According to SevenNet-l3i5 (machine-learned potential), Fe5B2Si (#140) has a formation energy of -0.4 eV per atom.
According to LAK, CdTa2Mo (#123) has a formation energy of 0.1 eV per atom.
According to HSE, Zn2HfSiO6 (R3) has a formation energy of -2.4 eV per atom.
At the GGA-PBEsol level, RbZnP (#187) shows a formation energy of -0.4 eV per atom.
At the LDA level, C17H15PO4 (#1) (remark: doubtful: it includes the strain energy of another functional's geometry) shows a formation energy of -0.3 eV per atom.
According to r2SCAN-L, Sn5Zn2Se3Te4 (#44) (remark: doubtful: it includes the strain energy of another functional's geometry) has a formation energy of -0.3 eV per atom.
According to GGA-PBEsol, CeMgPO (#166) has a formation energy of -2.0 eV per atom.
According to r2SCAN+rVV10, CrBiO3 (#221) (remark: not the ground state) has a formation energy of -1.8 eV per atom.
According to GGA-PBEsol, KUF6 (R-3) has a formation energy of -3.4 eV per atom. In experiments on KUF6 (C2/m), the formation enthalpy is -2715 kJ/mol (298.15 K, solution calorimetry).
At the GGA-PBEsol level, Na2MgZrSeS3 (#12) (C2/m order with 50% unlike pairs) shows a formation energy of -1.4 eV per atom.
At the PET-MAD-S 1.6 (machine-learned potential) level, rocksalt niobium monocarbide (#225) shows a formation energy of -0.7 eV per atom. In experiments on NbC (Fm-3m), the formation enthalpy is -33 kcal/mol (NaCl type, 298 K).
According to PET-OMat-S (machine-learned potential), TiCr2RuC2 (P63/mmc) has a formation energy of -0.3 eV per atom.
At the r2SCAN+D3(BJ) level, HfNbS4 (P2/m) shows a formation energy of -1.5 eV per atom.
At the RPA@r2SCAN level, Mg2AlNbO6 (#225) shows a formation energy of -2.6 eV per atom.
At the GGA-PBEsol level, MnGe2SeTe2 (#71) (remark: not the ground state) shows a formation energy of -0.1 eV per atom.
At the HSE level, Ni9AuSn2 (#164) (remark: doubtful: it includes the strain energy of another functional's geometry) shows a formation energy of 0.0 eV per atom.
At the LDA level, ZrRh4Au4 (#139) (remark: doubtful: it includes the strain energy of another functional's geometry) shows a formation energy of -0.2 eV per atom.
According to GGA-PBEsol, In2GeSTe2 (#156) has a formation energy of -0.2 eV per atom.
At the N12 level, Zn4GeTeSe4 (I4/m) shows a formation energy of -0.3 eV per atom.
At the GGA-PBEsol level, Cd2AlIn3Se8 (#166) shows a formation energy of -0.6 eV per atom.
At the GGA-PBEsol level, PtPdIn4 (P4/mmm) shows a formation energy of -0.5 eV per atom.
At the MS1 level, Rb2LaLuTe4 (#10) shows a formation energy of -1.5 eV per atom.
At the LDA level, W2TaSe4Te2 (#156) (remark: doubtful: it includes the strain energy of another functional's geometry) shows a formation energy of -0.5 eV per atom.
According to r²SCAN, Hg2Mg3Se3Te2 (#8) has a formation energy of -0.8 eV per atom.